{"compound": "Pb3Co2Ge4O14", "space_group": "P1", "method": "PBE+U", "E_f [eV per atom]": -1.78}
{"compound": "rhombohedral SnGe4SeTe4", "space_group": "R3m, #160", "system": "+2.4% biaxial strain in the (0001) plane", "method": "rVV10", "remark": "doubtful", "effective mass of electrons [m_0]": 0.28}
{"compound": "tetragonal WTaC2", "space_group": "P4/mmm, #123", "method": "r2SCAN meta-GGA", "E_f [eV per atom]": -0.24}
{"compound": "monoclinic TaSbO5", "space_group": "Pm, #6", "system": "+3.6% uniaxial strain along [010]", "method": "DFT (PBEsol)", "atomic volume [Å^3/atom]": 14.6}
{"compound": "monoclinic RuO4", "space_group": "C2/c, #15", "method": "HSEsol", "calculated band gap [eV]": 3.49}
{"compound": "tetragonal Cr2Nb2CN", "space_group": "P4mm, #99", "system": "-1.5% biaxial strain in the (001) plane", "method": "r2SCAN meta-GGA", "lattice strain Δd/d0 of the (001) planes [%]": 0.941}
{"compound": "ThCr2Si2-type Ni2BaAs2", "method": "DFT-LDA", "electronic DOS in a window of about ±0.2 eV centered on the Fermi energy [states/eV per atom]": 0.768}
{"compound": "orthorhombic SnPbSSe", "space_group": "Pmm2, #25", "method": "DFT-LDA", "lowest zone-center optical phonon frequency (negative if imaginary) [cm-1]": 32.35}
{"compound": "GeSb2S4", "space_group": "R3m", "method": "rVV10", "B0 [GPa]": 40}
{"compound": "2H-PbI2", "space_group": "P-3m1, #164", "method": "rev-vdW-DF2", "atomic volume [Å^3/atom]": 42.3, "expt.": "volume 41.79 Å³/atom (diffraction)"}
{"compound": "tetragonal MgCuO2", "space_group": "P4/mmm, #123", "method": "DFT (PBEsol)", "remark": "doubtful", "electronic DOS in a window of about ±0.4 eV centered on the Fermi energy [states/eV per atom]": 0.396}
{"compound": "orthorhombic TiGeO4", "space_group": "Cmmm, #65", "method": "DFT (PBEsol)", "lowest zone-center optical phonon frequency (negative if imaginary) [cm-1]": 110.7}
{"compound": "tetragonal MnSe", "space_group": "I-4m2, #119", "system": "+2% biaxial strain in the (110) plane, other dimensions held", "method": "DFT-LDA", "magnetic moment per atom [μ_B/atom]": 0.00}
{"compound": "VSe2", "system": "sheet, +2.4% biaxial strain in its plane", "method": "HSE06 hybrid DFT", "remark": "not the ground state; doubtful: this k-mesh is coarse for a metal", "E_vac − EF [eV]": 4.79}
{"compound": "CsCl-type RuSi", "space_group": "Pm-3m, #221", "system": "-2% uniaxial strain along [110]", "method": "DFT (PBEsol)", "remark": "doubtful", "electronic DOS in a window of about ±0.2 eV centered on the Fermi energy [states/eV per atom]": 0.126}
{"compound": "cubic Ge3N4", "space_group": "I-43d, #220", "method": "DFT (PBEsol)", "E_f [eV per atom]": -0.11, "expt.": "Ge3N4 (phase not stated): formation enthalpy -15.1 kcal/mol (298 K)"}
{"compound": "cubic ScN", "method": "WC", "electronic DOS in a window of about ±0.2 eV centered on the Fermi energy [states/eV per atom]": 0.027, "isotropic shear modulus μ (Hill approximation) [GPa]": 167.1, "modulus of elasticity (Hill average) [GPa]": 397.0, "single-crystal elastic constant C11 [GPa]": 427.0, "single-crystal elastic constant C12 [GPa]": 104.5, "single-crystal elastic constant C44 [GPa]": 171.1}
{"compound": "rhombohedral ZnHg4S5", "space_group": "R3m, #160", "system": "-0.8% biaxial strain in the (10-10) plane", "method": "MACE-MPA-0 (machine-learned potential)", "strain energy Es [meV atom⁻¹]": 0.763, "mean in-plane stress σ∥ (positive = tensile) [GPa]": -0.594}
{"compound": "rhombohedral TiBiO3", "space_group": "R3m, #160", "method": "DFT-LDA", "electronic DOS in a window of about ±0.4 eV centered on the Fermi energy [states/eV per atom]": 0.555}
{"compound": "trigonal Mn2SrAs2", "space_group": "P-3m1, #164", "method": "DFT (PBE)", "largest on-site spin moment [μB]": 3.588, "expt.": "ordered moment 3.6 μB (trigonal CaAl2Si2-type, for Mn, neutron diffraction)"}
{"compound": "monoclinic Sn2Ni3Ag2", "space_group": "Cm, #8", "method": "DFT (PBEsol)", "cell parameter a [Å]": 11.95, "unit-cell edge length b [Å]": 4.009, "c-axis lattice parameter [Å]": 5.152, "density [g cm⁻³]": 9.199, "average distance from each atom to its closest neighbor [Å]": 2.507, "β (conventional cell) [°]": 113.0}
{"compound": "BiScSb2Se6", "system": "sheet", "method": "DFT (PBEsol)", "remark": "doubtful", "CBM depth below vacuum [eV]": 5.03}
{"compound": "tetragonal TiZrHf2O8", "space_group": "P-42m, #111", "system": "-0.75% uniaxial strain along [100]", "method": "DFT (PBEsol)", "calculated band gap [eV]": 3.37}
{"compound": "RhPtO4", "space_group": "Pmmm", "system": "+2.4% biaxial strain in the (001) plane, other dimensions held", "method": "optB88-vdW", "electronic DOS in a window of about ±0.4 eV centered on the Fermi energy [states/eV per atom]": 0.641}
{"compound": "orthorhombic Ga4P3As", "space_group": "Amm2, #38", "method": "DFT (PBEsol)", "atomic volume [Å^3/atom]": 20.7}
{"compound": "rock-salt RbI", "space_group": "Fm-3m", "method": "DFT-LDA", "atomic volume [Å^3/atom]": 44.8, "expt.": "volume 49.21 Å³/atom (diffraction)"}
{"compound": "hexagonal FeNi3", "space_group": "P-6m2, #187", "method": "DFT (PBE)", "E_f [eV per atom]": -0.01}
{"compound": "hexagonal close-packed V", "method": "r2SCAN meta-GGA", "electronic DOS in a window of about ±0.2 eV centered on the Fermi energy [states/eV per atom]": 1.768}
{"compound": "ZnSiN2", "space_group": "P3m1", "system": "+0.5% uniaxial strain along [0001]", "method": "DFT (PBE)", "strain energy Es [meV atom⁻¹]": 0.268, "uniaxial stress (+ tensile, − compressive) [GPa]": 1.587}
{"compound": "tetragonal CoFeMn2", "space_group": "P4mm, #99", "system": "+1.5% biaxial strain in the (110) plane, other dimensions held", "method": "DFT (PBEsol)", "electronic DOS in a window of about ±0.2 eV centered on the Fermi energy [states/eV per atom]": 0.938, "avg. Fermi velocity vF [10⁵ m/s]": 1.899, "electron spin polarization in an energy window around EF [%]": 56.41, "largest on-site spin moment [μB]": 2.622}
{"compound": "Ge3Si", "space_group": "P3m1", "system": "-2.25% biaxial strain in the (0001) plane, other dimensions held", "method": "DFT (PBEsol)", "mean in-plane stress σ∥ (positive = tensile) [GPa]": -4.950}
{"compound": "rock-salt CsCl", "space_group": "Fm-3m, #225", "system": "+2% uniaxial strain along [110], other dimensions held", "method": "PET-OMAD-S (machine-learned potential)", "strain energy Es [meV atom⁻¹]": 1.034, "uniaxial stress (+ tensile, − compressive) [GPa]": 0.397}